r2SCANh gives Sn2NbSbP6O24 (R3) a volume of 13.6 Å³/atom.

r²SCAN gives AlLi3SiO5 (Pna21) a volume of 9.9 Å³/atom. In experiments on AlLi3SiO5 (Pna21), the volume is 9.91 Å³/atom (296 K, diffraction).